DFT-r2SCAN predicts that the La-Pt-Zn-Ag compound La2Pt4ZnAg3 [C222] (-2% isotropic strain within the (100) plane) has a longest distance from Zn to its first shell of neighbours of 2.898 Å and a strain normal to the (100) plane of 2.526 %.

DFT-PBEsol gives Lu7InO12 [Pm] a mean electron effective mass of 0.56 electron masses.

DFT-HSE06 predicts that Cd3HgTe4 [R3m] has a calculated smallest direct gap of 0.909 eV. Measurements on Cd0.75Hg0.25Te (alloy, F-43m) find an optical gap of 1.03 eV (film, electrodeposited, annealed at 300 C, optical absorption).

MGGAC gives Cd3Zn3SeTe5 [P3m1] a calculated smallest direct gap of 1.420 eV.

DFT-PBEsol gives FrCdICl2 [P4/mmm] a mean electron effective mass of 0.17 electron masses.

WC gives MgCd2Se2Te [Cm] a calculated band gap of 0.7 eV.

DFT-PBEsol predicts that KInC2O6 [R-3] (+0.8% isotropic strain within the (0001) plane) has a lowest optical phonon at the zone centre (negative if imaginary) of 106.7 cm⁻¹, a mean electronic relative permittivity of 2.799, a long-wavelength refractive index (mean over directions) of 1.673 and a birefringence (extraordinary less ordinary index) of -0.263.

HSE12 gives Sn2GeSi9 [P3m1] (remark: doubtful) a calculated band gap of 0.2 eV.

AM05 gives the Ta-W compound TaW3 [P4/mmm] a density of states within about 0.2 eV of the Fermi level of 0.375 states/eV per atom and a mean Fermi velocity of 7.792 10⁵ m/s.

r2SCAN+rVV10 gives the platinum telluride PtTe [R-3m] (-1.2% [1-100] uniaxial strain) a density of states within about 0.2 eV of the Fermi level of 0.442 states/eV per atom and a mean Fermi velocity of 8.283 10⁵ m/s.

r2SCAN+rVV10 gives the tungsten fluoride WF5 [C2/c] a lowest optical phonon at the zone centre (negative if imaginary) of 65.45 cm⁻¹.

SevenNet-0 (machine-learned potential) predicts that the rubidium actinium sulfide RbAcS2 [P63/mmc] has a volume of 34 Å³ per atom.

HSE06+D3(BJ) gives SbS2 [C2/m] (remark: without LO-TO splitting) a highest zone-center phonon frequency of 516 cm⁻¹.

DFT (LDA) gives TiRhAl6 [P4/mmm] a density of states within about 0.2 eV of the Fermi level of 0.281 states/eV per atom.

DFT (LDA) gives VRh3 [Pm-3m] (-1.2% uniaxial strain along [001]) a volume of 13 Å³ per atom. Experimentally, unstrained VRh3 (Pm-3m) has a volume of 13.66 Å³/atom (diffraction).

RPA@r2SCAN predicts that the Pd-Pt-In compound PdPt2In3 [P-3m1] has a formation energy of -0.5 eV per atom.